RbAgUS3 (Cmcm): theory against experiment

### Volume
| source | value | notes |
|---|---|---|
| r²SCAN+rVV10 | 25.7 Å³/atom | calculated |
| r²SCAN | 26.52 Å³/atom | calculated |
| experiment | 25.76 Å³/atom | 153 K, diffraction |